Calculated properties

compound & symmetry & system & theory & result & measured \\
\hline
CuZnAlSb2 & Pmmm, No. 47 & - & PBE+D3(BJ) & formation energy 0.26 eV per atom & - \\
AlH3 & Pnnm & - & GGA-PBEsol & lattice constant a 5.420 Å; lattice constant b 7.348 Å; lattice constant c 5.745 Å; density 1.307 g/cm³; mean distance to the nearest neighbour 1.712 Å; shortest distance from H to its first shell of neighbours 1.691 Å & a = 5.381, b = 7.356, c = 5.775 Å (synchrotron X-ray powder diffraction, on the paper's own axes); AlH3 (α, R-3c): density = 1.477 g/cm³ \\
Sr3MgO4 & P4/mmm, No. 123 & fixed Ca3MgO4 cell & GGA-PBEsol & mean distance to the nearest neighbour 2.192 Å; mean distance from the Sr site to its 6 nearest neighbours 2.361 Å & - \\
Ca3SiS & Imma, No. 74 & - & PET-OMAD-S+D3(BJ) (machine-learned potential) & shear modulus (Hill average) 19.99 GPa; Young's modulus (Hill average) 52.43 GPa; Poisson's ratio (Hill average) 0.311; longitudinal speed of sound in a polycrystal 5.666 km/s; transverse speed of sound in a polycrystal 2.966 km/s; elastic Debye temperature 331.9 K & - \\